Calculated properties

In the lab, undoped Si3N4 (P31c) shows an optical gap of 5.6 eV (powder, diffuse reflectance edge). When a Bi_Si center (site 1 of 2) in alpha-Si3N4 (1 of 12 replaced) is calculated with PBE, the theoretical largest energy gap near the Fermi level is 2.036 eV and the theoretical highest occupied to lowest unoccupied eigenvalue gap is 0.261 eV. When undoped KCuZrS3 (Cmcm) is measured, the band gap is 1.4 eV (powder, diffuse reflectance). We ran LDA on a Zn_Cu center in orthorhombic KCuZrS3 [Cmcm] (1 of 6 replaced) and found that its theoretical largest energy gap near the Fermi level is 0.707 eV and its theoretical highest occupied to lowest unoccupied eigenvalue gap is 0.000 eV. When a Fe_Si center (site 2 of 2) in tetragonal HfZrSi2O8 [I-4m2] (1 of 6 replaced) is calculated with WC, the theoretical largest energy gap near the Fermi level is 1.198 eV and the theoretical highest occupied to lowest unoccupied eigenvalue gap is 0.000 eV. We ran mBJ on monoclinic Zn2GeSiN4 [Pc] and found that its theoretical largest energy gap near the Fermi level is 3.863 eV and its theoretical highest occupied to lowest unoccupied eigenvalue gap is 3.863 eV. As measured, HfO2 (P21/c) has a band gap of 5.8 eV (monoclinic). When baddeleyite-type HfO2 is calculated with PBEsol, the theoretical largest energy gap near the Fermi level is 3.942 eV and the theoretical highest occupied to lowest unoccupied eigenvalue gap is 3.942 eV. We ran PBEsol on Pb substituting for Y in Y2O2Te [I4/mmm] (10% Pb) and found that its theoretical largest energy gap near the Fermi level is 1.227 eV and its theoretical highest occupied to lowest unoccupied eigenvalue gap is 0.000 eV. When ThOS (P4/nmm) is measured, the band gap is 2.22 eV (single crystal, single-crystal optical absorption). When ThOS [P4/nmm] is calculated with HSE06, the theoretical largest energy gap near the Fermi level is 2.049 eV and the theoretical highest occupied to lowest unoccupied eigenvalue gap is 2.049 eV. We ran HSEsol on Pb4SnSe5 [C2/m] and found that its theoretical largest energy gap near the Fermi level is 0.357 eV and its theoretical highest occupied to lowest unoccupied eigenvalue gap is 0.357 eV. Experiment gives undoped Sn3N4 (Fd-3m) a band gap of 1.6 eV (powder, soft X-ray absorption and emission spectroscopy). When a Ge_Sn center (site 1 of 2) in trigonal Sn3N4 [P31c] (1 of 12 replaced) is calculated with r2SCAN, the theoretical largest energy gap near the Fermi level is 0.757 eV and the theoretical highest occupied to lowest unoccupied eigenvalue gap is 0.757 eV. When trigonal InAl3N4 [P3m1] is calculated with PBE0, the theoretical largest energy gap near the Fermi level is 3.225 eV and the theoretical highest occupied to lowest unoccupied eigenvalue gap is 3.225 eV. We ran PBE+D3(BJ) on In3GaSe4 [P3m1] and found that its theoretical largest energy gap near the Fermi level is 0.366 eV and its theoretical highest occupied to lowest unoccupied eigenvalue gap is 0.366 eV. When AlP (phase not stated) is measured, the band gap is 2.45 eV (approximate). When wurtzite AlP is calculated with PBE, the theoretical largest energy gap near the Fermi level is 1.955 eV and the theoretical highest occupied to lowest unoccupied eigenvalue gap is 1.955 eV. When a V_Ga⁰ center (next to 4 As) in rhombohedral Ga2Al2As3Sb [R3m] (32-atom supercell) is calculated with WC, the theoretical largest energy gap near the Fermi level is 0.347 eV and the theoretical highest occupied to lowest unoccupied eigenvalue gap is 0.000 eV. We ran PBEsol on a P_Se center in a sheet of ZrSe2 (12.5% P substitution) and found that its theoretical largest energy gap near the Fermi level is 0.203 eV and its theoretical highest occupied to lowest unoccupied eigenvalue gap is 0.000 eV. When a V_O⁰ center (site 3 of 3) in orthorhombic PbSn3O8 [Cmmm] (24-atom supercell) is calculated with PBE+D3(BJ), the theoretical largest energy gap near the Fermi level is 0.958 eV and the theoretical highest occupied to lowest unoccupied eigenvalue gap is 0.958 eV. In experiments on undoped LiGaSe2 (I-42d), the band gap is 3.3 eV (powder, diffuse reflectance). We ran AM05 on a Mg_Li center in tetragonal LiGaSe2 [I-42d] (1 of 8 replaced) and found that its theoretical largest energy gap near the Fermi level is 1.955 eV and its theoretical highest occupied to lowest unoccupied eigenvalue gap is 0.000 eV. When Cs4Au6S5 [P31m] is calculated with HSE06@PBE, the theoretical largest energy gap near the Fermi level is 3.118 eV and the theoretical highest occupied to lowest unoccupied eigenvalue gap is 3.118 eV. Experimentally, undoped SnO2 (rutile, P42/mnm) has a band gap of 3.7 eV. When Ga substituting for Sn in SnO2 [P3121] (16.7% Ga) is calculated with revTPSS, the theoretical largest energy gap near the Fermi level is 1.036 eV and the theoretical highest occupied to lowest unoccupied eigenvalue gap is 1.036 eV. When a W_Mo⁰ center (site 1 of 2) in orthorhombic Mo3WS8 [Imm2] (24-atom supercell) is calculated with GFN1-xTB (tight binding) (remark: doubtful: it relaxed to a cell whose proportions differ from the given one's by over 8%), the theoretical largest energy gap near the Fermi level is 0.907 eV and the theoretical highest occupied to lowest unoccupied eigenvalue gap is 0.907 eV. We ran HSE06 on a N_O center in hexagonal CuInO2 [P63/mmc] (25% N substitution) (remark: doubtful: the run may have ended in a false, metastable or unconverged electronic or spin state) and found that its theoretical largest energy gap near the Fermi level is 0.822 eV, its theoretical highest occupied to lowest unoccupied eigenvalue gap is 0.000 eV, its net μ_spin per cell is 0.359 μB and its maximum site-projected spin moment is 0.153 μB. We ran HSE06 on a Cl_S center (site 4 of 8) in trigonal Cd3Zn5S8 [P3m1] (4.17% Cl substitution) and found that its theoretical largest energy gap near the Fermi level is 1.613 eV and its theoretical highest occupied to lowest unoccupied eigenvalue gap is 0.000 eV. When In0.5Ga0.5N (alloy, wurtzite, P63mc) is measured, the band gap is 1.75 eV (film, 295 K, optical absorption). We ran HSE03 on trigonal GaInN2 [P3m1] and found that its theoretical largest energy gap near the Fermi level is 1.237 eV and its theoretical highest occupied to lowest unoccupied eigenvalue gap is 1.237 eV. We ran PBE on pyrochlore Pb2Ta2O7 [Fd-3m] and found that its theoretical largest energy gap near the Fermi level is 1.671 eV and its theoretical highest occupied to lowest unoccupied eigenvalue gap is 1.671 eV. In experiments on undoped SiO2 (phase not stated), the band gap is 9.0 eV (300 K). We ran PBE on As substituting for O (site 3 of 5) in SiO2 [C2] (1 in 16) and found that its theoretical largest energy gap near the Fermi level is 2.381 eV and its theoretical highest occupied to lowest unoccupied eigenvalue gap is 1.114 eV.